crystal  symmetry  method  calculated band gap [eV]  expt.
ZnBe2S3  Fdd2  DD-RSH-CAM with spin-orbit coupling  4.7  -
α-gallium oxyhydroxide  -  HSE  5.5  GaO(OH) (Pnma): band gap 4.9 eV (nanostructure, UV-vis absorption)
thorium titanate  C2/c, No. 15  HSE  5.0  -
half-Heusler LuPdSb  -  HSE  0.4  -
warwickite-type MgScO(BO3)  -  an optimally tuned hybrid  7.6  -
barium trisulfide  P-421m, No. 113  HSE  2.5  BaS3 (P-421m): band gap 2.51 eV (nanostructure, diffuse reflectance)
Ba2Pt  R-3m  r²SCAN  0.0  -
AuAsSe  Pca21  HSE  0.8  -
CdSn3Ta2O9  Cm, No. 8  G0W0 with spin-orbit coupling  3.5  -
ordered ZnSe0.5S0.5  R3m, No. 160  HSE  2.6  -
Hf4ZrN6  Cmcm, No. 63  r²SCAN  0.0  -
CuIn5S8  F-43m  HSE06 with spin-orbit coupling  1.1  CuIn5S8 (alloy, Fd-3m): band gap 1.5 eV (optical gap)